- NiPO4 (P3121): optB88-vdW average volume per atom 12.2 Å³/atom
- ordered Sn0.25Ge0.75O2 (Cmmm), uniaxially strained by -1.2% along [010]: DFT (PBEsol) lattice constant a 6.336 angstrom, lattice parameter b 6.352 angstrom, cell length c 5.978 angstrom, ρ 6.414 g/cm³, mean nearest-neighbor separation 1.912 angstrom, shortest Ge nearest-neighbour distance 1.892 angstrom
- ordered AlSb0.75P0.25 (P-43m), uniaxially strained by +1% along [111]: GLLB-SC (remark: doubtful) effective mass of electrons 0.30 m_e
- TaVN2 (tantalum vanadium nitride) (P-6), ε_biax = +2% in the (0001) plane: PET-OMAD-S (machine-learned potential) strain-induced change in total energy 16.30 meV/atom, avg. in-plane stress (+ = tension) 12.33 GPa
- Mg2Zn (I4/mmm): DFT (PBE) ρ 3.212 g/cm³, mean nearest-neighbor separation 2.853 angstrom, lattice constant a 3.232 angstrom, cell length c 11.28 angstrom, mean Mg-site bond distance (CN = 12) 3.092 angstrom
- Ca3FeN3 (P63/m): DFT (LDA) average volume per atom 14.8 Å³/atom
- ordered Ga0.5Al0.5P (P3m1): PET-MAD-S 1.6 (machine-learned potential) (remark: without LO-TO splitting) highest-frequency Γ mode without LO–TO splitting 450 cm^-1
- ZrHfSi4 (F222): DFT (PBE) average volume per atom 16.5 Å³/atom
- ordered Mg0.5Zn0.5O (R-3m), ε_biax = -1% in the (0001) plane: revPBE+D3(BJ) strain-induced change in total energy 2.415 meV/atom, avg. in-plane stress (+ = tension) -3.645 GPa
- W2SiC (P4/mmm): DFT (PBE) (remark: without LO-TO splitting) highest-frequency Γ mode without LO–TO splitting 486 cm^-1
- Ga2AlAs3 (gallium aluminum arsenide) (P3m1), ε_biax = +2.4% in the (0001) plane: DFT (PBE) (remark: doubtful: the gap is so narrow that the bands may be crossed or inverted) calculated E_gap 0.12 eV
- ZrNb2MoN4 (P-3m1), +2% biaxial strain in the (11-20) plane, other dimensions held: DFT (PBEsol) (remark: doubtful) strain-induced change in total energy 19.68 meV/atom
- Bi2Te2Se, sheet, +1% biaxial strain in its plane: PET-OMat-S+D3(BJ) (machine-learned potential) frequency of the lowest Γ-point optical mode (negative values denote imaginary frequencies) 38.04 cm^-1
- Cs2NiF5 (C2/m): PBE+U magnetic moment 0.00 μB/atom
- ScAlO3 (scandium aluminum oxide) (R3m): DFT (PBEsol) Debye temperature from elastic wave velocities 765.7 K
- Al4PSbAs2 (I-4): PET-OMAD-S (machine-learned potential) average volume per atom 23.6 Å³/atom
- Al3PAs2 (P3m1): MACE-MPA-0 (machine-learned potential) frequency of the lowest Γ-point optical mode (negative values denote imaginary frequencies) 49.16 cm^-1
- ordered Sc0.5In0.5N (P4/mmm): PET-MAD-S 1.6 (machine-learned potential) average volume per atom 12.0 Å³/atom
- ReC2 (rhenium carbide) (P6_3/mmc): PET-OMAD-S (machine-learned potential) frequency of the lowest Γ-point optical mode (negative values denote imaginary frequencies) -186.1 cm^-1
- SnO2 (tin oxide) (P3_221): DFT (PBEsol) (remark: doubtful) hole effective mass (harmonic mean over directions) 3.905 m_e
- GaP (gallium phosphide): GW (G₀W₀@LDA) calculated lowest direct bandgap 2.312 eV [measured: smallest direct gap = 2.78 eV (E0 end point of the alloy series)]
- Sn2TiBiO6 (tin titanium bismuth oxide) (Fm-3m): SevenNet-0 (machine-learned potential) (remark: without LO-TO splitting) highest-frequency Γ mode without LO–TO splitting 708 cm^-1
- Sc4Te3 (R-3m): PET-OMat-S (machine-learned potential) B0 58 GPa
- Hf2GeSiO8 (Imm2): DFT (PBE) average volume per atom 10.8 Å³/atom